trigonal ordered WS0.25Se1.75 (P3m1, trigonal) / LDA (remark: doubtful: it includes the strain energy of another functional's geometry) / ΔHf: -0.65 eV atom⁻¹
trigonal Te (P3121), -0.5% biaxial strain in the (0001) plane / r2SCAN / atomic volume: 35.8 Å³ per atom [observed: unstrained Te (P3121): volume 33.94 Å³/atom (diffraction)]
hexagonal WNbS4 (P-6m2, hexagonal), +3% isotropic strain within the (0001) plane / PBE+D3(BJ) / atomic volume: 19.0 Å³ per atom
L12-ordered PtFe3, -1% isotropic strain within the (001) plane / PBE / lowest optical-branch frequency at the BZ center (negative for an imaginary mode): 127.2 1/cm
tetragonal ordered In0.75Ga0.25Se (I-42m, tetragonal), at the lattice parameters of In3GaTe4 / LDA / lowest optical-branch frequency at the BZ center (negative for an imaginary mode): -40.42 1/cm
NbWHf2Ge8 (Pmmm) / PBE+rVV10L / mean density of states in a window of roughly ±0.4 eV centred on EF: 0.427 states/eV per atom
tetragonal ordered SrZr0.5Ti0.5O3 (P4/mmm, tetragonal), P = 10 GPa / PBE / relative volume change: -5.388 %
orthorhombic ordered Hf0.5Ti0.5Si2 (Amm2, orthorhombic), -1.5% isotropic strain within the (010) plane / PBE / mean density of states in a window of roughly ±0.2 eV centred on EF: 0.246 states/eV per atom / strain energy: 5.523 meV atom⁻¹ / ⟨σ∥⟩ (tension positive): -3.759 GPa
monoclinic SnTaS2Se2 (C2/m, monoclinic) / LDA (remark: doubtful: it includes the strain energy of another functional's geometry) / ΔHf: -0.68 eV atom⁻¹
tetragonal SnTiPb2O6 (I4mm, tetragonal) / PBEsol / lattice parameter a: 5.652 Å / c: 8.083 Å / ρ_calc: 8.706 g/cm3 / ⟨dNN⟩: 2.073 Å / smallest first-neighbour distance of oxygen: 1.873 Å / first-shell O bond distance (max.): 2.058 Å
rhombohedral Mo4W3 (R3m, rhombohedral) / EAM (force field) / bulk modulus B0: 294 GPa
Ge3Si3N8 (P-6) / PBE / ΔHf: -0.55 eV atom⁻¹
1T-HfS2, under uniaxial strain of +1% in the [1-100] direction / PBE+D3(BJ) (remark: doubtful) / CBM effective mass: 0.55 m0
orthorhombic MoW2NbSe8 (Pmm2, orthorhombic) / LDA / mean density of states in a window of roughly ±0.4 eV centred on EF: 0.295 states/eV per atom
tetragonal AlMoN (P4/nmm, tetragonal) / PBE / ρ_calc: 6.111 g/cm3 / ⟨dNN⟩: 2.317 Å / lattice parameter a: 2.831 Å / c: 9.286 Å / mean distance d_avg of the 5 nearest atoms from the Mo site: 2.147 Å
ordered In0.5Ga0.5S, ultrathin sheet / PET-MAD-S 1.6 (machine-learned potential) / in-plane ⟨Y2D⟩: 67.11 N/m
GaAl2As2Bi (P3m1) / r²SCAN+D4 / atomic volume: 25.5 Å³ per atom
LiH (Fm-3m) / PBEsol / static k value: 14.2 [observed: static permittivity 12.9]
monoclinic GaMn3 (P2_1/m, monoclinic), +1% isotropic strain within the (010) plane / SevenNet-l3i5 (machine-learned potential) (remark: doubtful) / strain energy: 1.922 meV atom⁻¹ / ⟨σ∥⟩ (tension positive): 2.488 GPa
GeSb2Te4, sheet / PBE / valence band maximum below the vacuum level: 4.94 eV
orthorhombic FeCsBO3 (P2_12_12_1, orthorhombic) / r2SCAN / maximum atom-resolved spin moment: 3.620 Bohr magnetons
cubic NbN / r2SCAN (remark: without LO-TO splitting) / top zone-centre optical mode: 354 1/cm
tetragonal Sn4PbSeTe4 (I4mm, tetragonal) / PBEsol (remark: doubtful: it includes the strain energy of another functional's geometry) / ΔHf: -0.31 eV atom⁻¹
Ni2SeS (P-6m2) / PBE (remark: doubtful: the average over energy may be far from the value at the Fermi level itself, and can even change the other way) / mean density of states in a window of roughly ±0.2 eV centred on EF: 0.667 states/eV per atom